Computed values

Q: What does DFT (PBEsol) give for AgAuS [Cmcm, no. 63]?
A: The calculated Eg (direct) is 0.388 eV.

Q: What does HSEsol give for ordered Hf0.5Zr0.25Ti0.25O2 [Cmmm, no. 65] (+2.4% biaxial strain in the (010) plane, other dimensions held)?
A: The calculated Eg (direct) is 4.055 eV.

Task: estimate the HSE06@PBE result for MoSTe [R3m, no. 160] (-2.4% biaxial strain in the (0001) plane).
Answer: calculated Eg (direct) 1.766 eV

Q: What does HSE06 hybrid DFT give for TiSi2O6 [C222, no. 21] (+1.5% biaxial strain in the (001) plane)?
A: The calculated Eg (direct) is 5.984 eV.

Q: What does PBE0@PBE give for BaBiO2Cl [Cmcm, no. 63] (on the lattice of PbBiO2Cl)?
A: The calculated Eg (direct) is 5.364 eV.
When unstrained BaBiO2Cl (Cmcm) is measured, the band gap is 3.71 eV (powder, UV-vis diffuse reflectance).

Q: What does LDA+SOC give for AlGa2P2As [Imm2, no. 44]?
A: The calculated Eg (direct) is 1.301 eV.

Task: estimate the DFT (PBEsol) result for hexagonal delafossite CuScO2.
Answer: calculated Eg (direct) 2.301 eV
Experimentally, CuScO2 (3-layer polytype, R-3m) has an optical gap of 3.88 eV (powder, UV-vis absorption spectra).

Task: estimate the PBEsol+U result for TaSbO5 [P2/m].
Answer: calculated Eg (direct) 0.982 eV

Task: estimate the GW (G0W0@LDA) result for Na2S [P63/mmc, no. 194].
Answer: calculated Eg (direct) 3.097 eV

Q: What does r²SCANh give for InGaN2 [P-4m2]?
A: The calculated Eg (direct) is 1.322 eV.
Measurements on In0.5Ga0.5N (alloy, wurtzite, P63mc) find a band gap of 1.75 eV (film, 295 K, optical absorption).

Q: What does HSE06@PBE give for LiCdP [F-43m, no. 216] (on the lattice of LiZnP)?
A: The calculated Eg (direct) is 2.218 eV.
Experimentally, unstrained LiCdP (half-Heusler, F-43m) has a band gap of 1.3 eV.

Q: What does PBE0@PBE give for ordered Ga0.5Al1.5O3 [R-3, no. 148] (+2% biaxial strain in the (0001) plane)?
A: The calculated Eg (direct) is 6.489 eV.
Measurements on Ga0.5Al1.5O3 (alloy, R-3c) find a band gap of 7.88 eV (film, XPS energy-loss onset).

Q: What does GW (G0W0@PBE) give for cubic SrTiO3 [Pm-3m] (+1.5% biaxial strain in the (111) plane)?
A: The calculated Eg (direct) is 3.461 eV.
Experiment gives unstrained SrTiO3 (cubic perovskite, Pm-3m) a smallest direct gap of 3.75 eV.

Task: estimate the r2SCAN meta-GGA result for Ga2AlN3 [P3m1, no. 156] (+2.4% uniaxial strain along [0001]).
Answer: calculated Eg (direct) 2.746 eV
As measured, Ga2AlN3 (alloy, P63mc) has a band gap of 4.09 eV (film, photoluminescence peak).

Q: What does GW (G0W0@PBE) give for cubic BaF2?
A: The calculated Eg (direct) is 9.800 eV.
In experiments on it, the smallest direct gap is 11.0 eV (fluorite, single crystal, Γ15-Γ1 interband transition, above exciton peak, reflection spectra).

Task: estimate the mBJ result for Ba2ZrSnO6 [P4/mmm, no. 123] (-1.2% biaxial strain in the (001) plane).
Answer: calculated Eg (direct) 3.956 eV
As measured, unstrained BaZr0.5Sn0.5O3 (alloy, Pm-3m) has a band gap of 4.2 eV (UV-vis diffuse reflectance at room temperature).

Task: estimate the GW (G0W0@PBE) result for Sn2BiTaO6 [R-3, no. 148].
Answer: calculated Eg (direct) 2.779 eV

Task: estimate the HSE06 hybrid DFT result for wurtzite AlN [P63mc, no. 186] (+1.6% uniaxial strain along [0001]).
Answer: calculated Eg (direct) 5.349 eV
Experimentally, unstrained AlN (2H, P63mc) has a band gap of 6.2 eV (direct).

Task: estimate the HSE06@PBE result for InGa2Al3N6 [P31m, no. 157].
Answer: calculated Eg (direct) 3.418 eV

Q: What does GW (G0W0@PBE) give for B1 BaS?
A: The calculated Eg (direct) is 3.675 eV.
Experimentally, it has a smallest direct gap of 3.94 eV (NaCl type, single crystal, 2 K, direct gap at X point).

Q: What does revPBE give for CuAgB2H8 [P3m1, no. 156]?
A: The calculated Eg (direct) is 2.909 eV.

Q: What does DFT-LDA give for ordered MgSe0.25Te0.75 [P4mm, no. 99]?
A: The calculated Eg (direct) is 1.409 eV.

Task: estimate the B3LYP result for Ba2ScTaO6 [Pmm2] (+1.5% uniaxial strain along [100]).
Answer: calculated Eg (direct) 3.056 eV
In the lab, unstrained Ba2ScTaO6 (Fm-3m) shows a band gap of 4.66 eV (powder, diffuse reflectance).

Task: estimate the GW (G0W0@PBE) result for InOBr [Pmmn] (+4.5% uniaxial strain along [010], other dimensions held).
Answer: calculated Eg (direct) 3.529 eV

Q: What does B3LYP+D3(BJ)-ATM give for ScBa2NbO6 [P4/mmm, no. 123] (+1.5% biaxial strain in the (001) plane)?
A: The calculated Eg (direct) is 2.287 eV.

Task: estimate the HSEsol result for GeSc2Se2Te2 [I-4m2, no. 119] (+1.6% biaxial strain in the (001) plane).
Answer: calculated Eg (direct) 1.050 eV

Q: What does DFT (PBEsol) give for brannerite-type ZnV2O6 [C2/m] (at 4 GPa)?
A: The calculated Eg (direct) is 2.127 eV.
As measured, ZnV2O6 (C2/m) at ambient pressure has a smallest direct gap of 2.6 eV (powder, diffuse reflectance).

Q: What does DFT-LDA give for K2NiF4-type Sr2ZrO4 (-1.5% biaxial strain in the (001) plane)?
A: The calculated Eg (direct) is 3.397 eV.

Task: estimate the AM05 result for CuAsSe2 [I-42d, no. 122].
Answer: calculated Eg (direct) 0.502 eV

Task: estimate the GW (G0W0@PBE) result for GaBP2 [P-4m2, no. 115].
Answer: calculated Eg (direct) 1.058 eV

Q: What does HSE06@PBE give for GeSi5 [P3m1, no. 156] (at 1 GPa)?
A: The calculated Eg (direct) is 1.878 eV.

Task: estimate the PBEsol0 result for TeMoO6 [P4mm, no. 99].
Answer: calculated Eg (direct) 3.356 eV